Computed values

As measured, Bi1 Cd1 Cl1 O2 (P21/m) has a volume of 18.65 Å³/atom (293 K, diffraction). We ran r2SCAN+rVV10 on Bi1 Cd1 Cl1 O2 (space group P2_1/m) and found that its volume is 18.5 Å³ per atom.

We ran PBEsol on the lead platinum telluride PbPtTe (space group P2_13) and found that its volume is 24.1 Å³ per atom.

When KCu3S2 (C2/m) is measured, the volume is 18.23 Å³/atom (diffraction). When the potassium copper sulfide KCu3S2 (space group R-3m) is calculated with r²SCAN, the volume is 19.2 Å³ per atom.

We ran r2SCAN+rVV10 on Se1 Te1 W1 (space group P6_3mc) and found that its volume is 23.1 Å³ per atom.

We ran r²SCAN on As1 C3 Hf4 (space group P6_3/mmc) and found that its volume is 14.1 Å³ per atom.

We ran r²SCAN on delafossite YCuO2 (space group R-3m) and found that its volume is 15.3 Å³ per atom.

We ran r²SCAN on the rubidium nickel boride RbNi2B2 (space group Cmcm) and found that its volume is 17.4 Å³ per atom.

When the magnesium cadmium zinc oxide Mg11CdZn12O24 (space group Pm) is calculated with r2SCAN+rVV10, the volume is 11.9 Å³ per atom.

We ran r²SCAN on the magnesium zinc oxide Mg2ZnO3 (space group P-3m1) and found that its volume is 9.4 Å³ per atom.

We ran HSE06 on Cs2CuAlCl6 (space group C2/c) and found that its volume is 36.1 Å³ per atom.

We ran r²SCAN on Zr13Hg6N8 (space group P-3m1) and found that its volume is 16.2 Å³ per atom.

When Be3 N10 Si5 Zn2 (space group I-4) is calculated with r²SCAN, the volume is 9.1 Å³ per atom.

We ran r²SCAN on the hafnium palladium germanide Hf5PdGe2 (space group Cmcm) and found that its volume is 19.1 Å³ per atom.

We ran r²SCAN on Li3Sc2Ir3 intermetallic (space group P4/mmm) and found that its volume is 15.3 Å³ per atom.

When the scandium niobium carbide Sc6Nb2C7 (space group C2) is calculated with r²SCAN, the volume is 12.9 Å³ per atom.

When Ge2 O6 V1 (space group P4_2/mnm) is calculated with r2SCAN+U, the volume is 9.5 Å³ per atom.

When GaTeBr (space group Pnnm) is calculated with r2SCAN+rVV10, the volume is 30.8 Å³ per atom.

We ran r²SCAN on the chromium gallium nitride Cr2GaN (space group P6_3/mmc) and found that its volume is 11.6 Å³ per atom.

When the magnesium hafnium nitride MgHfN2 (space group I4_1/amd) is calculated with HSE06, the volume is 11.2 Å³ per atom.

When Pd2HfGa intermetallic (space group P6_3/mmc) is calculated with PBEsol, the volume is 16.5 Å³ per atom.

We ran r²SCAN on Zr37N38 (space group R-3) and found that its volume is 12.2 Å³ per atom.

When AuHg intermetallic (space group R-3m) is calculated with r²SCAN, the volume is 19.8 Å³ per atom.

When As1 Ga3 In1 Sb3 (space group R3m) is calculated with r2SCAN+rVV10, the volume is 28.4 Å³ per atom.

We ran r2SCAN+rVV10 on WSi2N4 (space group P63/mmc) and found that its volume is 10.2 Å³ per atom.